First-principles data

- ZrFe₄Au (F-43m, No. 216), under biaxial strain of -1% in the (001) plane: MACE-MPA-0 (machine-learned potential) E_strained − E_unstrained 2.449 meV/atom, avg. in-plane stress (+ = tension) -2.799 GPa
- HfZrNbTe6 (P3m1), +1.6% biaxial strain in the (0001) plane, other dimensions held: r²SCAN+rVV10 (remark: without LO-TO splitting) highest-frequency Γ mode without LO–TO splitting 229 1/cm
- Cu₂NiSiO₄ (P2/m, No. 10), under uniaxial strain of +0.8% in the [001] direction: HSE06 hybrid DFT net magnetic moment μ 0.2 μ_B/atom
- V₃CrSe₈ (P-3m1, No. 164): r2SCAN meta-GGA DOS near EF (about ±0.4 eV) 0.526 states/eV per atom, DOS spin polarization near EF 74.11 %, largest atomic spin magnetic moment 2.812 μ_B
- InAgSSe (R-3m, No. 166): r2SCAN meta-GGA calculated minimum direct band gap 0.434 eV
- ZnRh2Ga (Fm-3m): MACE-MPA-0 (machine-learned potential) lowest zone-centre optic mode frequency (negative when imaginary) 175.3 1/cm
- Ag2Ni3In (R-3m), on the lattice of Mg2Ni3In: r2SCAN meta-GGA basal-plane resistivity due to electron-phonon scattering at 300 K 26.67 μΩ·cm, phonon-limited resistivity along the c axis at 300 K 20.67 μΩ·cm, electron-phonon coupling strength λ 0.304, mean free path of electrons at 300 K 5.318 nm
- CdZn2S2Te (Imm2): DFT-LDA (remark: doubtful: it includes the strain energy of another functional's geometry) formation energy -0.6 eV/atom
- Rb₂AcBiS₄ (P2/m, No. 10), at 6 gigapascals: HSE06+BSE n(589 nm) with excitonic effects 2.789
- Cs3KH4 (Pm-3m): MS1 conduction-band effective mass 0.55 m_0
- Al₄CO₄ (Cmc2₁, No. 36): MACE-MPA-0+D3(BJ) (machine-learned potential) V/N 12 Å³ per atom; vs expt.: volume 12.46 Å³/atom (diffraction)
- Zn₂InPN₄ (Pmn2₁, No. 31): r2SCAN meta-GGA lattice parameter a 6.389 Å, unit cell dimension b 5.513 Å, c 5.226 Å, D_calc 6.000 g/cc, nearest-neighbor distance averaged over all atoms 1.808 Å, mean nearest-neighbour (NN) distance of zinc for a coordination number of 4 2.032 Å